Simulation summary

Calculations on Ge2SeTe (space group R3m) with DFT-HSE06 yield a theoretical minimum vertical band gap of 1.475 eV. Measurements on LaNbO4 (monoclinic fergusonite, C2/c) find a band gap of 4.35 eV (powder, UV-vis diffuse reflectance). With DD-PBE0, we obtain for LaNbO4 (space group #12) a theoretical minimum vertical band gap of 5.829 eV. Experimentally, HfSe2 (1T, P-3m1) has a smallest direct gap of 2.02 eV (reflectivity). Calculations on HfSe2 (space group Pca21) with DFT-PBEsol yield a theoretical minimum vertical band gap of 1.026 eV. With ωB97X, we obtain for BeHgZnS3 (space group Imm2) (+1.5% biaxial strain in the (100) plane, other dimensions held) a theoretical minimum vertical band gap of 6.993 eV.